First-principles data

[rev-vdW-DF2] Zr2TiTe6 [C2/m, monoclinic]: average volume per atom = 30.0 Å3/atom
[r²SCAN-L] BaZrO3 [I4/mcm, tetragonal], +1.5% biaxial strain in the (001) plane (remark: doubtful): average volume per atom = 15.2 Å3/atom; vs experimental value: unstrained BaZrO3 (Pm-3m): volume = 14.73 Å³/atom (diffraction)
[r²SCANh] CsRb2Na3P2 [R-3m, rhombohedral], on the lattice of CsRb2Na3As2: calculated E_gap = 0.96 eV
[PBEsol] L21 YCu2In: cell length a = 6.539 angstrom, ρ_calc = 7.857 g/cm³, mean NN distance = 2.832 angstrom; vs experimental value: a = 6.601 Å (MnCu2Al type)
[rev-vdW-DF2] AgAl3 [P4/nmm, tetragonal]: average volume per atom = 16.6 Å3/atom
[r2SCAN] Sc2NbZn [P4/mmm]: formation energy from the elements = -0.12 eV per atom
[HSE06] MgSc3O [Pm-3m, cubic], +4.5% shear strain between [110] and [001]: calculated E_gap = 0.00 eV
[CHGNet 0.3.0 (machine-learned potential)] Ruddlesden-Popper Ba2SnO4 [I4/mmm, tetragonal]: average volume per atom = 17.1 Å3/atom; vs experimental value: volume = 16.17 Å³/atom (diffraction)
[TASK] CIN [R3m], at 4 GPa: calculated minimum direct energy gap = 5.108 eV
[AM05] BaLu2O3 [P-3m1]: mean density of states in a window of roughly ±0.2 eV centred on E_F = 0.374 states/eV per atom, G_Hill = 72.39 GPa, Young's modulus (Voigt–Reuss–Hill average) = 175.1 GPa, c11 = 192.8 GPa, c12 = 47.07 GPa, c13 = 60.69 GPa
[PBEsol] In7Sn2 [P-31m, trigonal], +1.6% biaxial strain in the (11-20) plane, other dimensions held (remark: without LO-TO splitting): ω_max(Γ) = 95 cm-1
[PBEsol] Ca2InO3Cl [P4/nmm]: average electron effective mass = 0.39 m_0